Calculated properties

Formula, Symmetry, System, measured, Theory, Remark, Calculated band gap [eV]
SnSSe, No. 186, +0.8% (0001) biaxial strain, "SnSSe (alloy, P-3m1): band gap 1.59 eV (nanostructure, diffuse reflectance)", GW (G0W0@PBE), -, 1.11
ZrGeO4, No. 65, -, -, HSE06@PBE, -, 3.23
HfO2, No. 137, uniaxial [100] strain of -0.8%, "unstrained HfO2 (monoclinic, P21/c): band gap 5.7 eV", B3LYP, -, 6.61
TiN, Fm-3m, on the lattice of HfN, "unstrained TiN (phase not stated): band gap 0 eV (metallic, no gap)", PW91, -, 0.00
Ruddlesden–Popper Ti3La2Na2O10, -, -, band gap 3.5 eV (powder), GGA-PBEsol, -, 2.10
B2 AlCo, No. 221, uniaxial [001] strain of +1.5%, "unstrained AlCo (Pm-3m): band gap 0 eV (metallic, no gap)", GGA-PBE, -, 0.00
GaAlN2, P3m1, -, -, GW (G0W0@PBE), -, 4.26
Hf3SnO8, Fmm2, -, -, GGA-PBE, -, 3.76
Pb2Cs2Cl3Br3, No. 8, -, "CsPbBr1.5Cl1.5 (alloy, Pnma): band gap 2.6 eV (diffuse reflectance)", HSE, -, 2.25
Al2GaScN4, No. 156, "+1.5% (0001) biaxial strain, out-of-plane dimension fixed", -, GW (G0W0@PBEsol), -, 4.22
GaInMgO4, No. 74, -, -, r²SCAN, -, 2.87
HfTa2Si6, No. 21, -, -, PW91, -, 0.00
Zn4S3O, No. 156, -, -, GGA-PBE, -, 0.84
Al7N2P3As2, No. 8, pressure: 1.5 GPa, -, HSE06@PBE, -, 1.61
Ti3LaB, Pm-3m, on the lattice of Sc3LaB, -, GGA-PBE, -, 0.00
ordered In0.8Ga0.2As, No. 160, cell parameters taken from In4GaSb5, "In0.8Ga0.2As (alloy, zinc blende, F-43m): band gap 0.55 eV (film, 77 K, photoluminescence)", HSE, -, 0.00
ordered Mg0.5Hg0.5S, No. 115, -, -, GW (G0W0@PBE), -, 1.98
PtRh, No. 123, -, -, MS2, -, 0.00
MoReS4, -, "sheet, -1.6% biaxial strain in its plane", -, GGA-PBEsol, -, 0.00
NbMoAs2, P-6m2, +3.6% shear strain between [1-100] and [11-20], -, AM05, -, 0.00
MnTiBa2O6, No. 123, -, -, DFT-LDA, not the ground state, 0.00
ScCuSiO4, No. 24, pressure: 3 GPa, -, HSE, -, 3.02
ordered TaSi0.5Ge0.5, No. 25, -, -, GGA-PBEsol, -, 0.00
YAlBN3, P-3m1, -, -, r²SCAN+rVV10, -, 0.00